Crystal  Symmetry  Method  ΔE_f [eV/atom]  experimental value
Co₂MgP  No. 62  r²SCAN  -0.33  -
C₁₀H₈CdClN₃O₂  No. 2  r2SCAN+rVV10  -0.26  -
Rb3GdV2O8  P-3m1  r²SCAN  -2.77  -
Al₂PtRu  No. 225  r²SCAN  -0.97  -
Ga₂Ag₃  No. 62  r²SCAN  0.06  -
Au₄Rb₁₀S  No. 166  r²SCAN  -0.38  -
Zn2InGa9  P6/mmm  r²SCAN  0.14  -
C₁₂H₁₆N₂O₁₂  No. 2  r2SCAN+rVV10  -0.65  -
AgCuS₂O₈  No. 148  r²SCAN  -1.07  -
ordered VW₂.₅Mo₂.₅  No. 12  r²SCAN  -0.07  -
Sn₂PtLa₂  No. 12  r²SCAN  -1.05  -
NiPt  C2/m  r²SCAN  -0.10  NiPt (P4/mmm): formation enthalpy = -19 kJ/mol, or -0.096 eV/atom (298 K, calorimetry)
Al₅Zr₂Si  No. 55  r²SCAN  -0.43  -
BaMg2Sn2  P4/nmm  r²SCAN  -0.57  -
RhV₃Hf₂  No. 166  r²SCAN  -0.38  -
Sc2Zn16Ga  R3m  r²SCAN  -0.21  -
CoHPO₃·H₂O  No. 29  r2SCAN+U+rVV10  -1.48  -
PaTl₂NaS₄  No. 10  r2SCAN+rVV10  -1.26  -
CuAu4Ge  C2/m  r²SCAN  0.08  -
HfUPbS₆  No. 163  r2SCAN+rVV10  -1.28  -
AlFePt₂  No. 59  r²SCAN  -0.69  -
MoRu₂Si  No. 123  r²SCAN  -0.38  -
Pt2CuIn  I4/mmm  r²SCAN  -0.44  -
Cu₂MgCe₂  No. 127  r²SCAN  -0.12  -